Simulation summary

At the vdW-DF-cx level, a freestanding sheet of lanthanum oxyiodide (LaOI) (P4/nmm) (1-layer-thick film) shows an ionization energy of 6.63 eV.

At the PBE level, the (11-20) surface plane of Ga1 N2 Sc1 (P3m1) (d<sub>slab</sub> = 6.8 Å) shows an ionization energy of 4.45 eV.

According to PBE+D3, the (11-20) surface plane of beta-copper(I) chloride (d<sub>slab</sub> = 7.7 Å) has an ionization energy of 5.09 eV.

According to r2SCAN, the (11-20) surface plane of Mg1 O2 Zn1 (R3m) (d<sub>slab</sub> = 8.0 Å) has an ionization energy of 5.57 eV.

According to rVV10, a freestanding sheet of Br2 Ge1 I2 Sn1 (P2/m) (2-layer stack) has an ionization energy of 6.05 eV.

At the rev-vdW-DF2 level, a freestanding sheet of Ge2 S1 Se1 (Pmc2<sub>1</sub>) (1-layer-thick film) shows an ionization energy of 4.79 eV. Experiment gives Ge2 S1 Se1 (alloy, Pnma) an ionisation energy of 5.6 eV (XPS).

According to WC, the (11-20) surface plane of Ge1 Se1 Sn2 Te2 (P3m1) (d<sub>slab</sub> = 6.5 Å) has an ionization energy of 4.67 eV.

At the r2SCAN level, the (010) surface plane of Au2 Ge1 K2 Se4 (Fddd) (d<sub>slab</sub> = 10.5 Å) shows an ionization energy of 5.33 eV.

According to HSE06@PBE, the (11-20) surface plane of As2 Cd1 Sr1 Zn1 (P3m1) (d<sub>slab</sub> = 6.5 Å) has an ionization energy of 4.27 eV.

According to SCAN, the (100) surface plane of Hf1 S4 Zr1 (I-4m2) (d<sub>slab</sub> = 10.1 Å) has an ionization energy of 6.35 eV.

According to PBE, the (11-20) surface plane of Pb2 S1 Se1 (R-3m) (d<sub>slab</sub> = 8.6 Å) has an ionization energy of 4.71 eV.

At the PBE level, the (110) surface plane of zincblende zinc selenide (d<sub>slab</sub> = 8.0 Å) shows an ionization energy of 5.73 eV. In experiments on it, the ionisation energy is 6.82 eV ((110) face, photothreshold).

At the vdW-DF level, a freestanding sheet of zirconium disulfide (ZrS<sub>2</sub>) (P6<sub>3</sub>/mmc) (1-layer-thick film) shows an ionization energy of 6.88 eV. Measurements on ZrS2 (P-3m1) find an ionisation energy of 6.9 eV (single crystal, (001) face, photoemission threshold).

At the LDA level, a film with its surfaces parallel to the (11-20) planes of B1 In1 P2 (≈7-Å-thick layer, indices in the ordered crystal's lattice basis) shows an ionization energy of 5.07 eV.

According to HSE06, the (10-10) surface plane of C6 Ge5 Si1 (P31m) (d<sub>slab</sub> = 9.5 Å) has an ionization energy of 4.88 eV.

According to PBE, the (100) surface plane of sellaite (magnesium fluoride) (d<sub>slab</sub> = 11.7 Å) has an ionization energy of 9.51 eV.

According to rev-vdW-DF2, a freestanding sheet of Ge1 S1 Sb2 Te3 (R3m) (1-layer-thick film) (remark: doubtful) has an ionization energy of 4.70 eV.

At the HSE06@PBE level, a freestanding sheet of Janus SnSSe (1-layer-thick film) (remark: doubtful) shows an ionization energy of 6.77 eV.

According to PBE, the (11-20) surface of MgZn3O4 (P3m1) (6.5 Å film) has an ionization energy of 5.94 eV.

At the PBE+D3(BJ) level, the (10-10) surface of wurtzite InP (P63mc) (7.3 Å film) shows an ionization energy of 5.17 eV. When InP (F-43m) is measured, the ionisation energy is 5.85 eV.

At the r2SCAN+rVV10 level, a sheet of ScBiSb2Te6 (remark: doubtful) shows an ionization energy of 5.66 eV.

According to HSE06@PBE, the (0001) surface plane of gallium phosphide (GaP) (R-3m) (d<sub>slab</sub> = 6.3 Å) has an ionization energy of 4.95 eV. In the lab, GaP (F-43m) shows an ionisation energy of 6 eV (approximate).

According to PBEsol, the (11-20) surface plane of Cd2 Se1 Te1 (R3m) (d<sub>slab</sub> = 6.7 Å) has an ionization energy of 5.41 eV.

According to SCAN, a freestanding sheet of indium monotelluride (InTe) (R3m) (3-layer stack) (remark: doubtful) has an ionization energy of 5.08 eV.